First-principles data

We ran GLLB-SC on strontium magnesium tetrafluoride [P4/nmm] and found that its calculated E_g (direct) is 11.49 eV.

When NbTaC2 [P4/mmm] is calculated with rSCAN, the D(E) averaged from about 0.2 eV below to about 0.2 eV above E_F is 0.324 states/eV per atom and the ⟨v_F⟩ is 8.856 10⁵ m/s.

We ran r²SCAN on Y10Ge3Si3 [P-62m] (remark: doubtful: it includes the strain energy of another functional's geometry) and found that its heat of formation is -0.9 eV per atom.

We ran SevenNet-0 (machine-learned potential) on LaMn2Ge2 [I4/mmm] and found that its average volume per atom is 18 Å3/atom.

When CaLa2HfO6 [P21/c] is calculated with PBE (remark: doubtful), the directional harmonic mean hole mass ⟨1/m_h*⟩⁻¹ is 2.696 m_e.

We ran PBEsol on KLaCrO3 [C2] (+1.6% biaxial strain in the (001) plane) and found that its d_max from Cr to its first coordination shell is 1.997 angstrom and its strain perpendicular to the (001) plane is -0.657 %.

We ran PBEsol on In2AlPSb2 [P3m1] (at 2 GPa) and found that its a-axis lattice constant is 4.324 angstrom, its lattice constant c is 10.58 angstrom, its density is 5.149 g/cc, its mean NN distance is 2.563 angstrom and its average nearest-neighbor distance at the 4-coordinate P site is 2.536 angstrom.

We ran Stillinger-Weber (force field) on HgZn3S3Se [P3m1] (+2% uniaxial strain along [1-100]) and found that its strain-induced change in total energy is 2.282 meV/atom and its σ (uniaxial, tension positive) is 1.690 GPa.

We ran PBEsol on Cu2CdSnO4 [P-3m1] (at 4 GPa) and found that its spin polarization near the Fermi level is -32.25 % and its maximum local spin moment is 0.170 μ_B.

When Na2Sb2TeSe3 [Pm] is calculated with PBEsol, the d_min(Na–first shell) is 2.932 angstrom and the d_max from Na to its first coordination shell is 3.154 angstrom.

When Ta5WC6 [Cmmm] (-1.5% uniaxial strain along [001]) is calculated with PET-OMAD-S (machine-learned potential), the average volume per atom is 11 Å3/atom.

When MgZnO2 [Fd-3m] is calculated with LDA, the average volume per atom is 9 Å3/atom.

We ran vdW-DF-cx on h-BN [P63/mmc] and found that its min. optical phonon freq. at Γ (imag. as negative) is 58.62 1/cm.

When silver(I) carbonate [C2/m] (at 7.5 GPa) is calculated with r²SCAN, the average volume per atom is 11 Å3/atom. In the lab, Ag2CO3 (P21/m) at ambient pressure shows a volume of 12.57 Å³/atom (diffraction).

We ran PBE on MoSi7C8 [R3m] (at 6 GPa) and found that its D(E) averaged from about 0.4 eV below to about 0.4 eV above E_F is 0.143 states/eV per atom.

We ran PBEsol on anatase-type stannic oxide and found that its density is 6.104 g/cc. In the lab, SnO2 (tetragonal, P42/mnm) shows a density of 7 g/cm³.

When zinc-blende ZnS is calculated with PBEsol, the average volume per atom is 19 Å3/atom. Measurements on it find a volume of 20.51 Å³/atom (diffraction).

We ran r2SCAN+D3(BJ) on β-MgCl2 [P-3m1] (+0.5% biaxial strain in the (0001) plane) and found that its directional harmonic mean hole mass ⟨1/m_h*⟩⁻¹ is 1.315 m_e, its strain-induced change in total energy is 0.315 meV/atom and its average in-plane stress (σ_xx + σ_yy)/2 (tensile > 0) is 0.454 GPa.

We ran r²SCAN on In3Al3AsSb5 [Pmm2] (remark: doubtful) and found that its effective mass of electrons is 0.07 m_e.

When silicon dioxide [I41/amd] is calculated with HSE06, the calculated E_g (direct) is 8.928 eV. In experiments on SiO2 (P42/mnm), the optical gap is 8.75 eV (single crystal, 290 K, optical absorption threshold).

When La3Si2N3O4 [I-4m2] is calculated with PBEsol, the directional harmonic mean hole mass ⟨1/m_h*⟩⁻¹ is 1.066 m_e.

We ran LDA (VWN) on TiVI6 [P-31m] and found that its D(E) averaged from about 0.2 eV below to about 0.2 eV above E_F is 0.761 states/eV per atom, its spin polarization near the Fermi level is 67.14 % and its maximum local spin moment is 2.055 μ_B.

When WCrO6 [P6/mmm] (on the lattice of WMoO6) is calculated with LDA (remark: doubtful), the mean NN distance is 1.870 angstrom and the average nearest-neighbor distance at the 6-coordinate Cr site is 1.864 angstrom.

We ran revPBE on Pd3Cu3Sb2 [Pmm2] and found that its calculated E_gap is 0.0 eV.

When Mg2PbGeO4 [Cm] is calculated with rev-vdW-DF2, the calculated E_gap is 1.4 eV.

When BaCaSn2O6 [Amm2] is calculated with SevenNet-l3i5 (machine-learned potential) (remark: without LO-TO splitting), the highest-frequency Γ mode without LO–TO splitting is 723 1/cm.

We ran HSE06@PBE on an isolated sheet of MgZnPI (+2% uniaxial strain in its plane, at right angles to a shortest lattice vector) and found that its calculated E_gap is 1.8 eV.

When ZrNb3C2N2 [P-3m1] (P-3m1 order with 25% unlike pairs) is calculated with SevenNet-l3i5 (machine-learned potential), the heat of formation is -0.9 eV per atom.

When PtTe2 [P-3m1] (+2% uniaxial strain along [0001]) is calculated with LDA+SOC, the D(E) averaged from about 0.2 eV below to about 0.2 eV above E_F is 0.468 states/eV per atom and the ⟨v_F⟩ is 5.239 10⁵ m/s.

We ran PW91 on ScInN2 [R-3m] (remark: doubtful) and found that its directional harmonic mean hole mass ⟨1/m_h*⟩⁻¹ is 0.427 m_e.

When TaNbSb2 [Imm2] is calculated with SevenNet-l3i5 (machine-learned potential) (remark: doubtful: it relaxed to a cell whose proportions differ from the given one's by over 8%), the average volume per atom is 21 Å3/atom.

We ran PBE+D3(BJ) on AlB7As8 [P-6m2] and found that its average volume per atom is 19 Å3/atom.